DFT results

Task: estimate the SevenNet-0 (machine-learned potential) result for Ti3Fe5 (space group Im-3m).
Answer: volume per atom 13 Å^3/atom

Task: estimate the DFT (PBEsol) result for CoSi (space group No. 225).
Answer: volume per atom 12 Å^3/atom

Q: What does BLYP give for WMoP3N (space group No. 8)?
A: The volume per atom is 14 Å^3/atom.

Task: estimate the PBE+U result for EuReC2 (space group No. 63).
Answer: volume per atom 16 Å^3/atom

Q: What does r2SCAN meta-GGA give for HfSiO4 (space group No. 3)?
A: The volume per atom is 18 Å^3/atom.
Experimentally, HfSiO4 (I41/amd) has a volume of 10.73 Å³/atom (diffraction).

Q: What does DFT (PBE) give for C15 CaPt2?
A: The volume per atom is 19 Å^3/atom.

Task: estimate the DFT (PBE) result for VGa2 (space group No. 181).
Answer: volume per atom 15 Å^3/atom

Q: What does r2SCAN meta-GGA give for L10 NiCu (under biaxial strain of -2.4% in the (001) plane)?
A: The volume per atom is 11 Å^3/atom.

Q: What does DFT-LDA give for ordered Ca0.5Sr0.5HfO3 (space group No. 123) (at p = 12 GPa)?
A: The volume per atom is 13 Å^3/atom.

Task: estimate the DFT (PBEsol) result for Ba2TiSnO6 (space group No. 123).
Answer: volume per atom 13 Å^3/atom

Q: What does DFT (PBEsol) give for ordered CuIn0.5Al0.5O2 (space group No. 12) (under biaxial strain of +1% in the (010) plane)?
A: The volume per atom is 12 Å^3/atom.

Task: estimate the r2SCAN+rVV10 result for TiGeSi (space group No. 3).
Answer: volume per atom 15 Å^3/atom

Task: estimate the MACE-MPA-0 (machine-learned potential) result for BiNbO4 (space group Cmmm).
Answer: volume per atom 15 Å^3/atom
When BiNbO4 (P-1) is measured, the volume is 13.55 Å³/atom (diffraction).

Task: estimate the SevenNet-l3i5+D3(BJ) (machine-learned potential) result for In4AlGaSe3S3 (space group No. 8) (remark: doubtful: it relaxed to a cell whose proportions differ from the given one's by over 8%).
Answer: volume per atom 23 Å^3/atom

Task: estimate the EAM (force field) result for FePtNi6 (space group No. 63) (under biaxial strain of +0.75% in the (010) plane).
Answer: volume per atom 11 Å^3/atom

Q: What does MACE-MPA-0 (machine-learned potential) give for Ni3Au (space group Imm2) (+1% biaxial strain in the (010) plane)?
A: The volume per atom is 13 Å^3/atom.

Task: estimate the MACE-MPA-0 (machine-learned potential) result for LiCuBi2S6 (space group No. 146).
Answer: volume per atom 22 Å^3/atom

Task: estimate the rigid-ion Morse (force field) result for ScAlO3 (space group No. 161) (under biaxial strain of -0.8% in the (0001) plane).
Answer: volume per atom 10 Å^3/atom
When unstrained ScAlO3 (Pnma) is measured, the volume is 9.30 Å³/atom (283 K, diffraction).

Q: What does DFT (PBEsol) give for In2GaAlS6 (space group R3)?
A: The volume per atom is 20 Å^3/atom.

Q: What does DFT (PBEsol) give for GaInAl2N4 (space group P4/mmm)?
A: The volume per atom is 10 Å^3/atom.

Q: What does EAM (force field) give for Pd2Au3Ag (space group No. 12) (under biaxial strain of +1% in the (001) plane)?
A: The volume per atom is 16 Å^3/atom.

Q: What does DFT (PBE) give for Ga4Al2P3As3 (space group No. 8) ([010] axis strained uniaxially by +1%)?
A: The volume per atom is 22 Å^3/atom.

Q: What does DFT (PBEsol) give for ordered K0.5Li0.5TaO3 (space group No. 146)?
A: The volume per atom is 12 Å^3/atom.

Task: estimate the BLYP result for CoZnO2 (space group No. 8) (under biaxial strain of -1% in the (001) plane).
Answer: volume per atom 12 Å^3/atom

Q: What does SevenNet-l3i5 (machine-learned potential) give for NbZrGe2O8 (space group P-4m2)?
A: The volume per atom is 11 Å^3/atom.

Q: What does DFT (PBE) give for ordered Sn1.5Ge1.5N4 (space group No. 166)?
A: The volume per atom is 12 Å^3/atom.

Task: estimate the DFT (PBEsol) result for ordered ZnSe0.75Te0.25 (space group No. 25).
Answer: volume per atom 24 Å^3/atom

Q: What does GFN1-xTB (tight binding) give for In3P2As (space group No. 25) (under biaxial strain of -1% in the (001) plane)?
A: The volume per atom is 27 Å^3/atom.

Task: estimate the GFN1-xTB (tight binding) result for wurtzite InP (space group No. 186).
Answer: volume per atom 27 Å^3/atom
Experimentally, InP (F-43m) has a volume of 25.03 Å³/atom (diffraction).

Task: estimate the AM05 result for beta1-Ni3Si (under biaxial strain of -1% in the (001) plane).
Answer: volume per atom 10 Å^3/atom

Task: estimate the DFT (PBEsol) result for SnGe2Te3 (space group No. 139).
Answer: volume per atom 28 Å^3/atom

Q: What does DFT (PBEsol) give for ordered Ba0.5Sr0.5TiO3 (space group No. 6)?
A: The volume per atom is 12 Å^3/atom.